Computed values

GGA-PBE predicts that HfZr3S8 in P-4m2 has a computed electronic band gap of 0.9 eV. r²SCAN predicts that PbHfO₃ (lead hafnate) in No. 87 has a computed electronic band gap of 2.8 eV. As measured, PbHfO3 (perovskite, Pbam) has a band gap of 3.4 eV (optical measurement). LAK gives AuBiH4 in Cmmm (at 3 GPa) a computed electronic band gap of 0.0 eV. LDA gives AlCoCuTa in No. 25 a computed electronic band gap of 0.0 eV. GW (G0W0@PBE) gives tetragonal magnesium hydride a computed electronic band gap of 5.8 eV. GGA-PBE predicts that In5AlAs6 in P-4m2 has a computed electronic band gap of 0.0 eV. HSE06@PBE gives AlGaIn₄P₆ in No. 156 a computed electronic band gap of 1.4 eV. GGA-PBE predicts that CoO₄V in No. 65 (+1% (100) biaxial strain) has a computed electronic band gap of 0.0 eV. PBE0 gives SrSnO₃ (strontium stannate) in No. 74 a computed electronic band gap of 4.2 eV. In experiments on SrSnO3 (Pnma), the band gap is 3.9 eV (powder, 295 K, UV-Vis-NIR reflectance). HSE06@PBE predicts that SrI₂ (strontium iodide) in No. 225 (+3% (001) biaxial strain) has a computed electronic band gap of 3.9 eV. HSE gives S₂SeTe₅Zr₄ in No. 6 (same cell size and shape as Mo₄S₂SeTe₅) a computed electronic band gap of 0.0 eV. GGA-PBEsol gives AlGa₃O₆ in No. 146 (+2.4% uniaxial deformation along [11̄00], cell otherwise fixed) a computed electronic band gap of 3.0 eV. Experiment gives Al0.5Ga1.5O3 (alloy, monoclinic beta, C2/m) a band gap of 5.15 eV (film, XPS energy loss onset). HSE06@PBE gives SnSiO4 in Pmn21 (+2.4% biaxial strain in the (001) plane) a computed electronic band gap of 3.2 eV. GGA-PBE predicts that Cd₂MgO₅Zn₂ in No. 160 has a computed electronic band gap of 0.3 eV. GGA-PBEsol gives AlGaIn₂N₄ in No. 156 (+1.6% strain applied along the [112̄0] axis) a computed electronic band gap of 0.6 eV. r²SCAN predicts that Cu₂O (cuprous oxide) in No. 224 has a computed electronic band gap of 0.8 eV. Experimentally, it has a band gap of 2.1 eV (298 K).